[DFT (PBEsol)] Cu5Pt3 (Cmmm): mean atomic volume = 12.8 Å^3/atom
[MACE-MPA-0 (machine-learned potential)] LaBaNO (R3m), -2.4% biaxial strain in the (0001) plane: mean atomic volume = 19.4 Å^3/atom
[DFT (PBEsol)] CuBaSeF (P4/nmm): mean atomic volume = 19.6 Å^3/atom
[SevenNet-0 (machine-learned potential)] Pb3SnIn2Fe6 (Imm2), at 9 GPa (remark: not the ground state): mean atomic volume = 17.6 Å^3/atom
[SevenNet-0 (machine-learned potential)] AuNi3N (Pm-3m): mean atomic volume = 11.2 Å^3/atom
[r2SCAN meta-GGA] MnYC2 (Cmcm), spins up-up-down-down (remark: doubtful): mean atomic volume = 12.1 Å^3/atom
[rVV10] C3H3IO2 (Cmce), at 1.5 GPa: mean atomic volume = 12.1 Å^3/atom; vs expt.: C3H3IO2 (Cmce) at ambient pressure: volume 13.97 Å³/atom (213 K, diffraction)
[HSE06 hybrid DFT] CuPtW2Mo3Ti (Pm): mean atomic volume = 15.1 Å^3/atom
[r2SCAN meta-GGA] GaIn5As3Sb3 (Pmm2), -0.75% biaxial strain in the (100) plane: mean atomic volume = 30.5 Å^3/atom
[PET-OMAD-S (machine-learned potential)] Tl2S (P-3m1): mean atomic volume = 29.3 Å^3/atom; vs expt.: volume 28.71 Å³/atom (diffraction)
[DFT (PBEsol)] NiAu3Nb (C2/c): mean atomic volume = 15.7 Å^3/atom
[MACE-MPA-0 (machine-learned potential)] NiV (P4/mmm), +0.5% uniaxial strain along [001]: mean atomic volume = 12.1 Å^3/atom
[r²SCAN+D3(BJ)] C14H14N4O4 (P-1), at 2 GPa: mean atomic volume = 8.2 Å^3/atom; vs expt.: C14H14N4O4 (P-1) at ambient pressure: volume 9.93 Å³/atom (298 K, diffraction)
[N12] GaAl3Ba2Se8 (Pm): mean atomic volume = 28.5 Å^3/atom
[PET-OMat-S (machine-learned potential)] NbWCo10 (P312), at 1.5 GPa: mean atomic volume = 11.6 Å^3/atom
[PET-OMat-S (machine-learned potential)] Li2FeGeSe4 (Pmn21): mean atomic volume = 23.8 Å^3/atom
[DFT (PBEsol)] HfZrO2Se2 (Pmm2), at 4 GPa: mean atomic volume = 18.8 Å^3/atom
[vdW-DF3-opt1] AlFeGe (P4/nmm): mean atomic volume = 14.0 Å^3/atom
[PET-OMat-S (machine-learned potential)] ScYGe (I4/mmm): mean atomic volume = 23.4 Å^3/atom
[DFT (PBEsol)] WMoZrO8 (Cm): mean atomic volume = 16.6 Å^3/atom
[HSE06 hybrid DFT] MnBaAs2O8 (C2/m): mean atomic volume = 14.1 Å^3/atom
[DFT (PBEsol)] Ir2Cu2Ag2Ni (P1), P1 order with 46% unlike pairs: mean atomic volume = 13.5 Å^3/atom
[MACE-MPA-0 (machine-learned potential)] Zn2CdMgO4 (P3m1): mean atomic volume = 13.4 Å^3/atom
[MACE-MPA-0 (machine-learned potential)] AlAuTeSe (P4mm), at 4 GPa: mean atomic volume = 21.9 Å^3/atom